Simulation summary

According to rev-vdW-DF2, PtS (space group P42/mmc) (-0.5% uniaxial strain along [100]) (remark: doubtful: the gap is so narrow that the bands may be crossed or inverted) has a calculated band gap of 0.1 eV. Experimentally, unstrained PtS (tetragonal, B17, P42/mmc) has an optical gap of 0.8 eV (polycrystal). At the r²SCANh level, ZrGe2O6 (space group P-31m) shows a calculated band gap of 5.1 eV. At the DFT (LDA) level, Ba3Sr (space group Pmm2) shows a calculated band gap of 0.0 eV. At the M06-SX level, Mo2SnS6 (space group P-3m1) shows a calculated band gap of 0.0 eV. At the hybrid DFT (HSE06) level, Al₃GaSb₄ (space group R3m) shows a calculated band gap of 1.3 eV. At the hybrid DFT (HSE06) level, Al₆TiSc (space group P4/mmm) shows a calculated band gap of 0.0 eV. At the DFT (LDA) level, ZnPb₃S₂Se₂ (space group R3m) shows a calculated band gap of 0.0 eV. According to DFT (LDA), Hf2CN4 (space group P-3m1) (-1% uniaxial strain along [0001]) has a calculated band gap of 2.5 eV. According to rMS-RPBEl, B2 MnNi (space group Pm3̄m) (uniaxial [001] strain of +3%) has a calculated band gap of 0.0 eV. As measured, unstrained MnNi (L1_0, P4/mmm) has a band gap of 0 eV (a metal, no gap). At the HSE06+D3(BJ) level, YOI (space group R3̄m) shows a calculated band gap of 3.1 eV. At the hybrid DFT (HSE06) level, CrAuO₂ (space group P6₃/mmc) (remark: not the ground state) shows a calculated band gap of 2.2 eV. According to MS-B86bl, SrAg₄Sb₂ (space group R3̄m) has a calculated band gap of 0.0 eV. At the DFT-PBEsol level, Sc2CuAgSn2S6 (space group Cm) (+2% uniaxial strain along [100], other dimensions held) shows a calculated band gap of 0.7 eV. According to DD-RSH-CAM, AlPS₂Se₂ (space group C2) has a calculated band gap of 3.3 eV. At the PBE0 level, GaInAg₂Se₄ (space group I4̄) shows a calculated band gap of 1.8 eV. When AgGa0.5In0.5Se2 (alloy, I-42d) is measured, the band gap is 1.4 eV (optical transmission edge). At the DFT-PBEsol level, HfZnLa₂O₆ (space group R3̄) (constrained to the La₂ZnPtO₆ lattice) shows a calculated band gap of 3.7 eV. At the hybrid DFT (HSE06) level, Al₄NPSbAs (space group I4̄) shows a calculated band gap of 1.4 eV. At the hybrid DFT (HSE06) level, Nb₃Sb (space group Pm3̄n) (at 4 GPa) shows a calculated band gap of 0.0 eV. When Nb3Sb (A15, Pm-3n) at ambient pressure is measured, the band gap is 0 eV (a metal, no gap). According to DFT (r2SCAN), Mg2Cd4S3Se3 (space group P2/m) has a calculated band gap of 0.4 eV. According to hybrid DFT (HSE06), Cu₄Cd₂S₃Se₃ (space group P3m1) has a calculated band gap of 0.0 eV. At the rSCAN level, WSc (space group P4/nmm) (constrained to the TiW lattice) shows a calculated band gap of 0.0 eV. At the TASK level, rock-salt MgSe (space group Fm-3m) (+1.2% uniaxial strain along [001]) shows a calculated band gap of 4.0 eV. Experimentally, unstrained MgSe (zinc blende, F-43m) has a band gap of 4.05 eV (300 K). At the rVV10 level, Al₅Ni₂IrRu₂ (space group P4mm) (uniaxial [100] strain of -3%) shows a calculated band gap of 0.0 eV. According to optB88-vdW, Cr₃MnW₂ (space group Amm2) has a calculated band gap of 0.0 eV. According to hybrid DFT (HSE06), CsRbH2Br4 (space group I422) has a calculated band gap of 5.6 eV. At the HSEsol level, CdRh₅ (space group P4/mmm) shows a calculated band gap of 0.0 eV. At the DD-RSH-CAM level, GaNbBr₆ (space group R3̄) shows a calculated band gap of 1.4 eV. At the HSEsol+SOC level, PtBaSb (space group P6̄m2) shows a calculated band gap of 0.0 eV. Measurements on it find a band gap of 0 eV (a metal, no gap). At the mBJ level, TaBa₃N₃ (space group Cmcm) shows a calculated band gap of 1.0 eV. At the HSE12+SOC level, ZrHf₂N₂ (space group C2/m) shows a calculated band gap of 0.0 eV. At the hybrid DFT (HSE06) level, V₂LuLaO₈ (space group I4̄m2) ((001) in-plane biaxial strain of -0.5%) shows a calculated band gap of 4.6 eV. According to vdW-DF2, Si (space group C2/m) (uniaxial [100] strain of +1%) has a calculated band gap of 0.5 eV. When unstrained Si (phase not stated) is measured, the band gap is 1.12 eV (298 K, indirect, bulk).